{"compound": "W2NbTaS4Se4", "space_group": "Pm", "system": "2/2 superlattice", "method": "r2SCAN", "density of states within about 0.4 eV of the Fermi energy [states/eV per atom]": 0.399}
{"compound": "indium monoselenide (InSe)", "system": "2D sheet, parallel-stacked bilayer, Se on top of Se", "method": "HSE06", "electron affinity (EA) [eV]": 4.23}
{"compound": "CuNiInSb", "space_group": "Pm", "system": "1 + 1 superlattice", "method": "PBE", "average bond length from Ni to its 9 closest atoms [angstrom]": 2.725, "average bond length from Cu to its 9 closest atoms [angstrom]": 2.738}
{"compound": "PdPtTe2Se2", "space_group": "P2", "system": "2/2 superlattice", "method": "PBEsol", "cell volume per atom [Å³/atom]": 22.0}
{"compound": "InAlB2Sb4", "space_group": "P-4m2", "system": "1/1 superlattice", "method": "MACE-MPA-0 (machine-learned potential)", "remark": "doubtful: it relaxed to a cell whose proportions differ from the given one's by over 8%", "formation enthalpy [eV per atom]": 0.26}
{"compound": "tetragonal PbTiO3", "space_group": "P4mm", "method": "PBE", "calculated band gap [eV]": 1.90}
{"compound": "PtSSe", "system": "sheet, two layers, parallel, Se over Se", "method": "PBE", "remark": "doubtful", "electron affinity (EA) [eV]": 5.39}
{"compound": "A15 AuNb3", "method": "PET-MAD-S 1.6 (machine-learned potential)", "formation enthalpy [eV per atom]": -0.12}
{"compound": "Fe-Pt-Pd-Ni compound Fe2Pt3PdNi2", "space_group": "Pmm2", "method": "SevenNet-0 (machine-learned potential)", "bulk modulus B [GPa]": 180}
{"compound": "Hf-Zr-V-Re compound HfZrV2Re2", "space_group": "Pmma", "system": "2/2 superlattice", "method": "PET-OMAD-S (machine-learned potential)", "cell volume per atom [Å³/atom]": 16.4}
{"compound": "SnHfPbBaO6", "space_group": "P4/mmm", "system": "2/2 superlattice", "method": "SevenNet-0 (machine-learned potential)", "bulk modulus B [GPa]": 153}
{"compound": "europium strontium gold arsenide EuSrAu2As2", "space_group": "P-3m1", "method": "PET-OMat-S (machine-learned potential)", "elastic modulus C44 [GPa]": 25.18, "max. Γ phonon freq. (computed cell) [cm⁻¹]": 157.6, "Poisson's ratio (Voigt–Reuss–Hill average)": 0.284, "polycrystalline longitudinal sound velocity [km/s]": 3.311, "v_t (polycrystal) [km/s]": 1.818, "θ_D^el [K]": 206.9}
{"compound": "eta-Sn4Au", "space_group": "Ccce", "method": "PET-OMAD-S (machine-learned potential)", "cell volume per atom [Å³/atom]": 24.8, "observed": "Sn4Au (Aea2): volume = 24.84 Å³/atom (diffraction)"}
{"compound": "Hg2SeTe", "space_group": "P3m1", "method": "LDA", "remark": "doubtful: it includes the strain energy of another functional's geometry", "formation enthalpy [eV per atom]": -0.12}
{"compound": "tungsten hafnium titanium oxide W2HfTiO8", "space_group": "Pmma", "system": "2/2 superlattice", "method": "PBE", "formation enthalpy [eV per atom]": -2.42}
{"compound": "InGaPAs", "space_group": "Pm", "system": "2 + 2 superlattice", "method": "LDA", "calculated band gap [eV]": 0.00}